First-principles data

## LiAgPbMnCl6 in R3
HISS results
calculated band gap: 4.88 eV

## Mo3VTe2Se6 in Pm
r²SCAN+D3(BJ) results
calculated band gap: 0.00 eV

## Nb2CoNi3 in P63/mmc, (10-10) surface, 4.1 Å film
hybrid DFT (HSE06) results
calculated band gap: 0.00 eV

## MgScNi in P-62m, (10-10)-oriented surface, 12.1 Å thick layer
hybrid DFT (HSE06) results
calculated band gap: 0.00 eV

## PtCu8 in I4/mmm
hybrid DFT (HSE06) results
calculated band gap: 0.00 eV

## Ba2Pt6AlP in R-3m, (11-20)-oriented surface, 9.8 Å thick layer
WC results
calculated band gap: 0.00 eV

## KHg4BiAs2 in P4mm
DFT (r2SCAN) results
calculated band gap: 0.00 eV

## Li2GeF6 in P42/mnm
hybrid DFT (HSE06) results
calculated band gap: 8.80 eV

## La2S3 in C2/m, (010) surface, 18.9 Å film
hybrid DFT (HSE06) results
calculated band gap: 3.04 eV
expt.: bulk La2S3 (phase not stated): band gap 2.8 eV

## SnS2 in I-42d, (110)-oriented surface, 8.1 Å thick layer
DFT (PBEsol) results
calculated band gap: 1.60 eV
expt.: bulk SnS2 (P-3m1): band gap 2.14 eV (300 K, optical absorption)

## VAl5 in P6322, (10-10)-oriented surface, 8.4 Å thick layer
hybrid DFT (HSE06) results
calculated band gap: 0.00 eV

## ZrNb2Mo in P4/mmm
HSE03 results
calculated band gap: 0.00 eV

## Au4CdSb3 in Cmmm
DFT (r2SCAN) results
calculated band gap: 0.00 eV

## CoTe2 in C2/m
HSE12s results
calculated band gap: 0.00 eV
expt.: CoTe2 (Pnnm): band gap 0 eV (a metal, no gap)

## double perovskite In2MnNiO6, (010)-oriented surface, 5.3 Å thick layer
PBEsol+U results
calculated band gap: 0.91 eV

## Mg3Zn9Al2 in Immm, (010)-oriented surface, 9.5 Å thick layer
hybrid DFT (HSE06) results
calculated band gap: 0.00 eV